Ba2CaB6O12 (R-3): calculated and measured properties

Volume. Calculations give 12.46 Å³/atom with r²SCAN, 12.92 Å³/atom with mBEEF, 12.15 Å³/atom with r2SCAN+rVV10, 13.23 Å³/atom with MACE-MPA-0 (machine-learned potential), 12.32 Å³/atom with GGA-PBEsol and 12.71 Å³/atom with HSE. Measurements give 12.48 Å³/atom (diffraction).

Band gap. Calculations give 6.83 eV with HSE, 9.21 eV with DD-RSH-CAM, 5.16 eV with vdW-DF-cx, 5.85 eV with mBEEF, 5.01 eV with GGA-PBEsol, 8.17 eV with GW (G0W0 from r2SCAN), 5.75 eV with r2SCAN+rVV10, 6.45 eV with r2SCANh, 5.71 eV with r²SCAN, 7.58 eV with mBJ and 5.00 eV with WC. Measurements give 6.97 eV (optical gap, single crystal, UV transmission cutoff).

Lattice constant c. Calculations give 18 Å with HSE. Measurements give 17.68 Å (diffraction).